AgAlSiS$_4$ [I$\bar{4}$], (001)-plane biaxial strain: -0.5% by r2SCAN+D4 -> calculated E$_{gap}$ 3.4 eV
La2HfO5 [C2/c] by r²SCAN -> enthalpy of formation -3.7 eV/atom
Pb [Im$\bar{3}$m] by GGA-PBEsol -> N(E) within ~0.2 eV of E$_F$ 0.571 states/eV per atom, average electron speed at the Fermi level 13.57 10⁵ m/s, structural energy difference ΔE relative to the fcc phase 34.01 meV per atom
Au-Cu-Zn compound AuCu$_2$Zn [P4/mmm] by PET-OMAD-S (machine-learned potential) -> minimum optical phonon frequency ω$_{min}$ at the Γ point (imaginary modes negative) 105.8 cm-1
ZrTi [P-3m1], 4 + 4 superlattice by HSE06 -> N(E) within ~0.4 eV of E$_F$ 0.776 states/eV per atom
In$_2$Ga$_3$P$_4$Sb [R3m] by HSE06 -> V/N 24 Å^3/atom
Au$_4$Sn$_3$GeAs$_4$ [P1] by r²SCAN -> enthalpy of formation -0.1 eV/atom
ThOHI [R$\bar{3}$m] by r2SCAN+rVV10 (remark: doubtful: it includes the strain energy of another functional's geometry) -> enthalpy of formation -2.4 eV/atom
WO2Cl2 [Pmc21], -3% biaxial strain in the (100) plane by r2SCAN+rVV10 (remark: doubtful) -> d$_{min}$(W–first shell) 1.752 angstrom, distance from tungsten to the furthest atom in its first coordination sphere 1.785 angstrom
Ta$_2$O$_5$ (tantalum oxide) [Pmmn], at a pressure of 20 GPa by HSE06 -> V/N 13 Å^3/atom [lab value: Ta2O5 (Pmmm) at ambient pressure: volume 12.73 Å³/atom (diffraction)]
V$_4$NbC$_4$ (vanadium niobium carbide) [I4/m] by LDA -> N(E) within ~0.2 eV of E$_F$ 0.698 states/eV per atom
Zr-Ir-Bi compound ZrIrBi [F$\bar{4}$3m] by TASK -> directionally averaged hole effective mass (harmonic mean) 0.160 m_e
Ca-Cd-Al compound Ca$_2$CdAl$_7$ [P4mm] by r²SCAN -> ab-plane electron-phonon resistivity at room temperature 15.58 uOhm cm, phonon-limited resistivity along the c axis at room temperature 133.1 uOhm cm, electron-phonon coupling constant λ 0.335, conduction-electron mean free path at room temperature 11.86 nm
AgGaGeO$_4$ [I$\bar{4}$] by TPSS -> V/N 15 Å^3/atom
Li2HgSnSeTe3 [Cm], +1.6% uniaxial strain along [010] by GW (G0W0@r2SCAN) -> calculated E$_{gap}$ 1.4 eV
Li-Y-Lu-Bi compound Li$_6$YLuBi$_4$ [C2/m] by r²SCAN -> V/N 22 Å^3/atom